Computed values

formula, space group, case, theory, remark, result, experimental value
SnSiN2O, "Cc, #9", -, GGA-PBEsol, doubtful, hole eff. mass (directional harmonic avg.) 2.921 m_e, -
In2GaAlO6, "R3, #146", "(0001) biaxial strain, ε = +2.4%", HSE06@PBE, -, calculated direct band gap 3.557 eV, -
GaVCGe, "P3m1, #156", P = 3 GPa, revPBE, doubtful, largest atomic spin magnetic moment 1.184 μB, -
RuAl2, "I4/mmm, #139", P = 10 GPa, PET-OMat-S (machine-learned potential), -, lowest Γ-point phonon frequency excluding acoustic modes (imaginary reported as negative) 269.0 1/cm, -
VCoSi, "F-43m, #216", "(001) biaxial strain, ε = +3%", r²SCAN, -, crystal density 5.661 g/cm³; average nearest-neighbor distance 2.361 Å; minimum first-shell coordination distance d_min of Si 2.361 Å; distance from silicon to the furthest atom in its first coordination sphere 2.361 Å; lattice strain Δd/d0 of the (001) planes -2.075 %, -
MoSTe, "R3m, #160", -, PET-MAD-S 1.6+D3(BJ) (machine-learned potential), -, mean atomic volume 21 Å3/atom, -
ordered GaSe0.25S0.75, "Pm, #6", -, GGA-PBE, doubtful: it relaxed to a cell whose proportions differ from the given one's by over 8%, calculated energy band gap 1.4 eV, -
ordered Sn0.5Si0.5Se2, "C2, #5", "(001) biaxial strain, ε = +1%", MACE-MPA-0 (machine-learned potential), -, strain energy per atom 0.695 meV per atom; mean in-plane stress (negative in compression) 0.329 GPa, -
Au6GaAlCl12, "R-3m, #166", -, GGA-PBEsol, -, mean atomic volume 23 Å3/atom, -
ordered AlP0.375As0.625, "Cm, #8", "ordered, space group Cm, 33% unlike pairs", GFN1-xTB (tight binding), -, mean atomic volume 22 Å3/atom, -
AlNO4, "P3_121, #152", -, r²SCAN, -, effective mass of electrons 0.58 m_e, -
vacancy-ordered double perovskite Cs2SnCl6, Fm-3m, +1.2% biaxial strain in the (001) plane, vdW-DF-cx, -, mean atomic volume 31 Å3/atom, unstrained Cs2SnCl6 (Fm-3m): volume = 30.77 Å³/atom (diffraction)
alpha-Si3N4, P31c, +1.6% uniaxial strain along [0001], GFN1-xTB (tight binding), -, calculated energy band gap 4.9 eV, "unstrained Si3N4 (P31c): optical gap = 5.6 eV (powder, diffuse reflectance edge)"
15R-SiC, -, [0001]–[11-20] shear strain: +2.25%, GFN1-xTB (tight binding), doubtful, effective mass of electrons 0.54 m_e, "unstrained SiC (15R, R3m): electron mass = 1 m_e"
VMoP2, "P-6m2, #187", -, LDA, doubtful: it includes the strain energy of another functional's geometry, E_form -0.5 eV per atom, -
TiHf2NbO8, "Cmmm, #65", "(001) biaxial strain, ε = +2.4%", GGA-PBEsol, doubtful, density of states N(E) averaged over approximately EF ± 0.4 eV 0.302 states/eV per atom; degree of spin polarisation around EF 45.76 %, -